DFT results

r2SCAN+rVV10 gives Cs3LaY2S6 [C2/m] (at 300 K) a lattice thermal conductivity of 2.6 W/(m K), an isotopically pure lattice thermal conductivity of 2.6 W/(m K), a lattice thermal conductivity in 100 nm grains of 1.8 W/(m K), a lattice thermal diffusivity of 2.0 mm²/s, an isochoric heat capacity of 1.31 MJ/(m³ K) and a heat capacity weighted anharmonic linewidth percent of frequency of 1.6. r2SCAN+rVV10 gives K3BiSe3 [P213] (at 300 K) a lattice thermal conductivity of 0.47 W/(m K), an isotopically pure lattice thermal conductivity of 0.47 W/(m K), a lattice thermal conductivity in 100 nm grains of 0.40 W/(m K), a lattice thermal diffusivity of 0.38 mm²/s, an isochoric heat capacity of 1.24 MJ/(m³ K) and a heat capacity weighted anharmonic linewidth percent of frequency of 4.1. r2SCAN gives AgZn3(CO3)4 [C2] (at 300 K) a lattice thermal conductivity (a) of 2.4 W/(m K), a lattice thermal conductivity (b) of 2.0 W/(m K) and a lattice thermal conductivity (c) of 2.7 W/(m K). r2SCAN gives Ba2SrSeO6 [Fm-3m] (at 600 K) a lattice thermal conductivity of 1.7 W/(m K), an isotopically pure lattice thermal conductivity of 1.7 W/(m K), a lattice thermal conductivity in 100 nm grains of 1.6 W/(m K), a lattice thermal diffusivity of 0.64 mm²/s, an isochoric heat capacity of 2.64 MJ/(m³ K) and a heat capacity weighted anharmonic linewidth percent of frequency of 5.8. r2SCAN+rVV10 predicts that ordered Ba0.25Sr0.75S [P4/mmm] (at 300 K) has a lattice thermal conductivity (a) of 7.5 W/(m K), a lattice thermal conductivity (b) of 7.5 W/(m K) and a lattice thermal conductivity (c) of 5.1 W/(m K). r2SCAN gives MnIn2Cr2S6 [C2/m] (at 300 K) (remark: metallic, and in good metals electrons carry most of the heat; the lattice part leaves out scattering by electrons, so may be too high) a lattice thermal conductivity (a) of 2.4 W/(m K), a lattice thermal conductivity (b) of 2.1 W/(m K) and a lattice thermal conductivity (c) of 2.0 W/(m K). r2SCAN+U predicts that NiSiO3 [C2/c] (at 300 K) has a lattice thermal conductivity of 5.7 W/(m K), an isotopically pure lattice thermal conductivity of 5.8 W/(m K), a lattice thermal conductivity in 100 nm grains of 4.3 W/(m K), a lattice thermal diffusivity of 2.2 mm²/s, an isochoric heat capacity of 2.58 MJ/(m³ K) and a heat capacity weighted anharmonic linewidth percent of frequency of 1.8. r2SCAN+U predicts that HfMoO4 [C2/m] (at 300 K) has a lattice thermal conductivity (a) of 18 W/(m K), a lattice thermal conductivity (b) of 21 W/(m K) and a lattice thermal conductivity (c) of 35 W/(m K). r2SCAN gives β-HfB2O5 (at 300 K) a lattice thermal conductivity of 13 W/(m K), an isotopically pure lattice thermal conductivity of 13 W/(m K), a lattice thermal conductivity in 100 nm grains of 6.1 W/(m K), a lattice thermal diffusivity of 4.8 mm²/s, an isochoric heat capacity of 2.68 MJ/(m³ K) and a heat capacity weighted anharmonic linewidth percent of frequency of 0.88. r2SCAN gives AgGaGeO4 [I-4] (at 300 K) a lattice thermal conductivity of 2.5 W/(m K), an isotopically pure lattice thermal conductivity of 2.5 W/(m K), a lattice thermal conductivity in 100 nm grains of 1.9 W/(m K), a lattice thermal diffusivity of 1.2 mm²/s, an isochoric heat capacity of 2.14 MJ/(m³ K) and a heat capacity weighted anharmonic linewidth percent of frequency of 3.3. r2SCAN predicts that SrMgGe2O6 [C2/c] (at 300 K) has a lattice thermal conductivity (a) of 5.4 W/(m K), a lattice thermal conductivity (b) of 4.5 W/(m K) and a lattice thermal conductivity (c) of 5.7 W/(m K). r2SCAN gives gadolinium pyrosilicate [P-1] (at 600 K) a lattice thermal conductivity of 1.2 W/(m K), an isotopically pure lattice thermal conductivity of 1.2 W/(m K), a lattice thermal conductivity in 100 nm grains of 1.2 W/(m K), a lattice thermal diffusivity of 0.41 mm²/s, an isochoric heat capacity of 2.98 MJ/(m³ K) and a heat capacity weighted anharmonic linewidth percent of frequency of 4.6. r2SCAN gives K2NaAlH6 [Fm-3m] (at 300 K) a lattice thermal conductivity of 4.9 W/(m K), an isotopically pure lattice thermal conductivity of 4.9 W/(m K), a lattice thermal conductivity in 100 nm grains of 3.7 W/(m K), a lattice thermal diffusivity of 2.8 mm²/s, an isochoric heat capacity of 1.77 MJ/(m³ K) and a heat capacity weighted anharmonic linewidth percent of frequency of 3.0. r2SCAN gives calcite-type ytterbium borate (at 300 K) a lattice thermal conductivity of 5.8 W/(m K), an isotopically pure lattice thermal conductivity of 6.0 W/(m K), a lattice thermal conductivity in 100 nm grains of 3.9 W/(m K), a lattice thermal diffusivity of 2.4 mm²/s, an isochoric heat capacity of 2.40 MJ/(m³ K) and a heat capacity weighted anharmonic linewidth percent of frequency of 2.0. r2SCAN predicts that L12 Fe3Ga [Pm-3m] (at 600 K) (remark: metallic, and in good metals electrons carry most of the heat; by PBEsol, their part is 33 W/(m K) at 300 K; the lattice part leaves out scattering by electrons, so may be too high) has a lattice thermal conductivity of 9.5 W/(m K), an isotopically pure lattice thermal conductivity of 9.6 W/(m K), a lattice thermal conductivity in 100 nm grains of 8.7 W/(m K), a lattice thermal diffusivity of 2.8 mm²/s, an isochoric heat capacity of 3.36 MJ/(m³ K) and a heat capacity weighted anharmonic linewidth percent of frequency of 1.9. r2SCAN gives cubic cadmium fluoride (at 300 K) a lattice thermal conductivity of 4.5 W/(m K), an isotopically pure lattice thermal conductivity of 4.5 W/(m K), a lattice thermal conductivity in 100 nm grains of 4.0 W/(m K), a lattice thermal diffusivity of 1.6 mm²/s, an isochoric heat capacity of 2.84 MJ/(m³ K) and a heat capacity weighted anharmonic linewidth percent of frequency of 7.2. Experiment gives it a thermal conductivity of 4.3 W/(m K) (300 K). r2SCAN predicts that Hg1201 [P4/mmm] (at 300 K) has a lattice thermal conductivity of 3.7 W/(m K), an isotopically pure lattice thermal conductivity of 3.7 W/(m K), a lattice thermal conductivity in 100 nm grains of 2.5 W/(m K), a lattice thermal diffusivity of 1.9 mm²/s, an isochoric heat capacity of 1.99 MJ/(m³ K) and a heat capacity weighted anharmonic linewidth percent of frequency of 3.5. r2SCAN gives Ca3Fe2N4 [Imm2] (at 600 K) a lattice thermal conductivity of 1.9 W/(m K), an isotopically pure lattice thermal conductivity of 1.9 W/(m K), a lattice thermal conductivity in 100 nm grains of 1.6 W/(m K), a lattice thermal diffusivity of 0.79 mm²/s, an isochoric heat capacity of 2.37 MJ/(m³ K) and a heat capacity weighted anharmonic linewidth percent of frequency of 6.0. r2SCAN gives Gd2O2Se [P-3m1] (at 300 K) a lattice thermal conductivity of 13 W/(m K), an isotopically pure lattice thermal conductivity of 14 W/(m K), a lattice thermal conductivity in 100 nm grains of 8.1 W/(m K), a lattice thermal diffusivity of 6.4 mm²/s, an isochoric heat capacity of 2.01 MJ/(m³ K) and a heat capacity weighted anharmonic linewidth percent of frequency of 1.2. r2SCAN predicts that LaTaN3 [Cm] (at 600 K) has a lattice thermal conductivity of 3.7 W/(m K), an isotopically pure lattice thermal conductivity of 3.7 W/(m K), a lattice thermal conductivity in 100 nm grains of 2.9 W/(m K), a lattice thermal diffusivity of 1.3 mm²/s, an isochoric heat capacity of 2.80 MJ/(m³ K) and a heat capacity weighted anharmonic linewidth percent of frequency of 3.2. r2SCAN+rVV10 predicts that AgSe3I [Pmna] (at 300 K) has a lattice thermal conductivity of 0.46 W/(m K), an isotopically pure lattice thermal conductivity of 0.46 W/(m K), a lattice thermal conductivity in 100 nm grains of 0.37 W/(m K), a lattice thermal diffusivity of 0.33 mm²/s, an isochoric heat capacity of 1.40 MJ/(m³ K) and a heat capacity weighted anharmonic linewidth percent of frequency of 6.3. r2SCAN+rVV10 gives BaTe2 [I4/mcm] (at 300 K) a lattice thermal conductivity of 1.6 W/(m K), an isotopically pure lattice thermal conductivity of 1.6 W/(m K), a lattice thermal conductivity in 100 nm grains of 1.3 W/(m K), a lattice thermal diffusivity of 1.5 mm²/s, an isochoric heat capacity of 1.05 MJ/(m³ K) and a heat capacity weighted anharmonic linewidth percent of frequency of 2.6. r2SCAN+U predicts that Sr2MnSbO6 [I4/m] (at 600 K) has a lattice thermal conductivity (a) of 2.5 W/(m K), a lattice thermal conductivity (b) of 2.5 W/(m K) and a lattice thermal conductivity (c) of 2.2 W/(m K). r2SCAN predicts that Nd2HgO4 [C2/m] (at 600 K) has a lattice thermal conductivity (a) of 3.3 W/(m K), a lattice thermal conductivity (b) of 2.9 W/(m K) and a lattice thermal conductivity (c) of 3.2 W/(m K).